DFT results

cubic CsO4Cl; GGA-PBE; E_form -0.62 eV per atom [observed: CsO4Cl (Pnma): formation enthalpy = -443.1 kJ/mol (298.15 K, evaluated thermochemical table)]
HfZrTi2N4 in P4mm, tetragonal; r²SCAN; E_form -1.89 eV per atom
CuTiS2 in P-3m1, trigonal; PET-MAD-S 1.6 (machine-learned potential); E_form -1.08 eV per atom
Ni2Si in I4/mmm; r²SCAN; E_form -0.38 eV per atom [observed: Ni2Si (anti-PbCl2 type, low-temperature form, Pnma): formation enthalpy = -132 kJ/mol (298 K)]
HfZrC2 in P4/mmm, tetragonal; GGA-PBE; E_form -0.97 eV per atom
Si2GeSn in Fmm2, orthorhombic; TPSS (remark: doubtful: it includes the strain energy of another functional's geometry); E_form 0.18 eV per atom
inverse perovskite Sc3InC; PBEsol+SOC; E_form -0.73 eV per atom
HfNb2N3 in I4/mmm; r²SCAN; E_form -1.41 eV per atom
Zr2HfC3 in I4/mmm; PET-OMAD-S (machine-learned potential); E_form -0.96 eV per atom
MgZn2Te3 in P3m1, trigonal; GGA-PBEsol; E_form -0.52 eV per atom
SrLi in Pm-3m, cubic; GGA-PBEsol; E_form 0.03 eV per atom
B11 ZrAg; MACE-MPA-0 (machine-learned potential) (remark: doubtful: it relaxed to a cell whose proportions differ from the given one's by over 8%); E_form -0.12 eV per atom
HfWN in P3m1, trigonal; PW91; E_form -0.69 eV per atom
Cu2RhAg in P3m1; GGA-PBE; E_form 0.13 eV per atom
Ca2MgC3N6 in C2/m; PET-OMAD-S (machine-learned potential); E_form -0.86 eV per atom
Ru2GeSi in P4/mmm, tetragonal; GGA-PBE; E_form -0.42 eV per atom